Computed values

PET-OMat-S (machine-learned potential) gives In7As3Sb4 in R3m a C44 of 16.80 GPa, a ν$_{VRH}$ of 0.294 and a calculated Vickers hardness (empirical relation) of 2.912 GPa.
PET-OMat-S+D3(BJ) (machine-learned potential) predicts that Be$_{2}$SnSiP$_{4}$ in I-4 has a C44 of 73.30 GPa, a ν$_{VRH}$ of 0.217, an isotropic aggregate V$_{P}$ of 6.934 km/s, a shear sound speed (polycrystalline) of 4.167 km/s and a Θ$_{D}$ (elastic) of 526.1 K.
MACE-MPA-0 (machine-learned potential) predicts that WRu$_{2}$Si in P4/mmm has a C44 of 128.0 GPa, a ν$_{VRH}$ of 0.303, an isotropic aggregate V$_{P}$ of 6.156 km/s, a shear sound speed (polycrystalline) of 3.270 km/s and a Θ$_{D}$ (elastic) of 454.8 K.
MACE-MPA-0 (machine-learned potential) predicts that Ba4SnP in P4/mmm has a C44 of 4.35 GPa, a ν$_{VRH}$ of 0.344, an isotropic aggregate V$_{P}$ of 2.851 km/s, a shear sound speed (polycrystalline) of 1.391 km/s and a Θ$_{D}$ (elastic) of 133.2 K.
MACE-MPA-0 (machine-learned potential) predicts that Au$_{3}$In$_{3}$Sb in R-3 has a C44 of 9.32 GPa, a ν$_{VRH}$ of 0.436, an isotropic aggregate V$_{P}$ of 2.428 km/s, a shear sound speed (polycrystalline) of 0.816 km/s and a Θ$_{D}$ (elastic) of 93.90 K.
PET-OMat-S (machine-learned potential) gives Ca3NiAl3Si2 in P-62m a C44 of 71.50 GPa, a ν$_{VRH}$ of 0.178, an isotropic aggregate V$_{P}$ of 6.960 km/s, a shear sound speed (polycrystalline) of 4.355 km/s and a Θ$_{D}$ (elastic) of 529.1 K.
PET-MAD-S 1.6 (machine-learned potential) predicts that BaPd2SnSb in P4/nmm has a C44 of 4.22 GPa and a ν$_{VRH}$ of 0.414.
MACE-MPA-0 (machine-learned potential) gives RbLuO$_{2}$ in P6$_{3}$/mmc a C44 of 33.14 GPa, a ν$_{VRH}$ of 0.247, an isotropic aggregate V$_{P}$ of 4.536 km/s, a shear sound speed (polycrystalline) of 2.630 km/s and a Θ$_{D}$ (elastic) of 340.9 K.
SevenNet-0 (machine-learned potential) predicts that HfV$_{2}$MoO$_{6}$ in R3 (remark: doubtful: it relaxed to a cell whose proportions differ from the given one's by over 8%) has a C44 of 42.92 GPa, a ν$_{VRH}$ of 0.374, an isotropic aggregate V$_{P}$ of 5.279 km/s, a shear sound speed (polycrystalline) of 2.365 km/s and a Θ$_{D}$ (elastic) of 346.8 K.
PET-OMat-S (machine-learned potential) gives Ru$_{4}$AuAl$_{5}$ in P4/mmm a C44 of 88.71 GPa, a ν$_{VRH}$ of 0.285, an isotropic aggregate V$_{P}$ of 5.786 km/s, a shear sound speed (polycrystalline) of 3.171 km/s and a Θ$_{D}$ (elastic) of 436.2 K.
SevenNet-0 (machine-learned potential) predicts that CoGaGe in P4/nmm has a C44 of 32.78 GPa, a ν$_{VRH}$ of 0.376, an isotropic aggregate V$_{P}$ of 4.688 km/s, a shear sound speed (polycrystalline) of 2.089 km/s and a Θ$_{D}$ (elastic) of 287.1 K.
EAM (force field) predicts that Cu$_{4}$Ni in I4/m has a C44 of 87.79 GPa, a ν$_{VRH}$ of 0.311, an isotropic aggregate V$_{P}$ of 4.876 km/s, a shear sound speed (polycrystalline) of 2.554 km/s and a Θ$_{D}$ (elastic) of 375.2 K.
SevenNet-l3i5 (machine-learned potential) gives Ag2CuSnSe4 in No. 121 a C44 of 16.79 GPa, a ν$_{VRH}$ of 0.398, an isotropic aggregate V$_{P}$ of 3.349 km/s, a shear sound speed (polycrystalline) of 1.377 km/s and a Θ$_{D}$ (elastic) of 155.8 K.
PET-MAD-S 1.6 (machine-learned potential) predicts that Zr$_{2}$V$_{3}$Ir in R-3m has a C44 of 66.00 GPa and a ν$_{VRH}$ of 0.321.
GFN1-xTB (tight binding) gives InGa$_{5}$BAs$_{7}$ in R3m a C44 of 25.87 GPa, a ν$_{VRH}$ of 0.332 and a calculated Vickers hardness (empirical relation) of 3.725 GPa.
PBEsol predicts that tetragonal PbTiO$_{3}$ in P4mm has a C44 of 57.20 GPa, a ν$_{VRH}$ of 0.258, an isotropic aggregate V$_{P}$ of 4.247 km/s, a shear sound speed (polycrystalline) of 2.426 km/s and a Θ$_{D}$ (elastic) of 345.0 K. Experiment gives it a C44 of 65.1 GPa (Brillouin scattering), a Poisson's ratio of 0.2 (tetragonal perovskite) and a Debye temperature of 337 K (polycrystal, calorimetric, specific heat).
PET-OMAD-S (machine-learned potential) predicts that WTiO$_{4}$ in I4$_{1}$md has a C44 of 100.8 GPa, a ν$_{VRH}$ of 0.307, an isotropic aggregate V$_{P}$ of 7.075 km/s, a shear sound speed (polycrystalline) of 3.733 km/s and a Θ$_{D}$ (elastic) of 561.7 K.
PET-MAD-S 1.6 (machine-learned potential) predicts that NbPd in P4/mmm has a C44 of 110.4 GPa, a ν$_{VRH}$ of 0.310, an isotropic aggregate V$_{P}$ of 5.378 km/s, a shear sound speed (polycrystalline) of 2.821 km/s and a Θ$_{D}$ (elastic) of 371.9 K.
MACE-MPA-0 (machine-learned potential) predicts that RuPb$_{8}$ in P-62m has a C44 of 10.91 GPa, an ω$_{max}$(Γ) of the simulation cell of 117.2 cm⁻¹, a ν$_{VRH}$ of 0.400, an isotropic aggregate V$_{P}$ of 2.148 km/s, a shear sound speed (polycrystalline) of 0.879 km/s and a Θ$_{D}$ (elastic) of 96.33 K.
PET-OMAD-S (machine-learned potential) gives Ba$_{2}$Rh in P-3m1 a C44 of 25.64 GPa, a ν$_{VRH}$ of 0.103, an isotropic aggregate V$_{P}$ of 2.850 km/s, a shear sound speed (polycrystalline) of 1.896 km/s and a Θ$_{D}$ (elastic) of 178.1 K.
PET-OMAD-S (machine-learned potential) predicts that CsLuTe$_{2}$ in R-3m has a C44 of 19.92 GPa, a ν$_{VRH}$ of 0.284, an isotropic aggregate V$_{P}$ of 2.726 km/s, a shear sound speed (polycrystalline) of 1.497 km/s and a Θ$_{D}$ (elastic) of 149.2 K.
PET-OMat-S (machine-learned potential) gives SrMgPd$_{2}$Ga in I-4m2 a C44 of 23.90 GPa, a ν$_{VRH}$ of 0.366, an isotropic aggregate V$_{P}$ of 3.717 km/s, a shear sound speed (polycrystalline) of 1.710 km/s and a Θ$_{D}$ (elastic) of 206.3 K.
PET-OMat-S (machine-learned potential) predicts that Zr$_{2}$TaSi$_{2}$ in P4/mbm has a C44 of 108.0 GPa and a ν$_{VRH}$ of 0.241.
PET-MAD-S 1.6 (machine-learned potential) gives Ti$_{6}$AuAs$_{2}$ in P-62m a C44 of 82.14 GPa, a ν$_{VRH}$ of 0.289, an isotropic aggregate V$_{P}$ of 5.772 km/s, a shear sound speed (polycrystalline) of 3.144 km/s and a Θ$_{D}$ (elastic) of 409.4 K.
PET-OMAD-S (machine-learned potential) gives MgRh6SiAs3 in P-6m2 a C44 of 56.31 GPa and a ν$_{VRH}$ of 0.353.
PET-OMAD-S (machine-learned potential) gives Ti$_{4}$WGe$_{3}$ in I4/mcm a C44 of 32.30 GPa, a ν$_{VRH}$ of 0.317, an isotropic aggregate V$_{P}$ of 5.433 km/s, a shear sound speed (polycrystalline) of 2.814 km/s and a Θ$_{D}$ (elastic) of 377.4 K.
PET-OMat-S (machine-learned potential) gives InBiTe2 in R-3m a C44 of 24.64 GPa, a ν$_{VRH}$ of 0.263, an isotropic aggregate V$_{P}$ of 2.513 km/s, a shear sound speed (polycrystalline) of 1.425 km/s and a Θ$_{D}$ (elastic) of 144.2 K.
PET-MAD-S 1.6 (machine-learned potential) gives ScZrInGa in P4mm a C44 of 56.74 GPa, a ν$_{VRH}$ of 0.286, an isotropic aggregate V$_{P}$ of 4.509 km/s, a shear sound speed (polycrystalline) of 2.468 km/s and a Θ$_{D}$ (elastic) of 300.3 K.
SevenNet-l3i5 (machine-learned potential) gives MnFeHfSi$_{2}$ in I-4m2 a C44 of 65.99 GPa, a ν$_{VRH}$ of 0.343, an isotropic aggregate V$_{P}$ of 5.328 km/s, a shear sound speed (polycrystalline) of 2.603 km/s and a Θ$_{D}$ (elastic) of 360.9 K.
PET-OMat-S (machine-learned potential) gives La$_{5}$Ag$_{4}$Al in P4/mmm a C44 of 22.59 GPa, a ν$_{VRH}$ of 0.311, an isotropic aggregate V$_{P}$ of 3.353 km/s, a shear sound speed (polycrystalline) of 1.755 km/s and a Θ$_{D}$ (elastic) of 192.5 K.
MACE-MPA-0 (machine-learned potential) gives Y$_{2}$CuGa in P4/mmm a C44 of 43.65 GPa, a ν$_{VRH}$ of 0.277, an isotropic aggregate V$_{P}$ of 4.568 km/s, a shear sound speed (polycrystalline) of 2.539 km/s and a Θ$_{D}$ (elastic) of 299.7 K.
SevenNet-0 (machine-learned potential) predicts that Sr$_{2}$YS$_{3}$ in P-3m1 has a C44 of 39.39 GPa, a ν$_{VRH}$ of 0.265, an isotropic aggregate V$_{P}$ of 4.859 km/s, a shear sound speed (polycrystalline) of 2.747 km/s and a Θ$_{D}$ (elastic) of 310.0 K.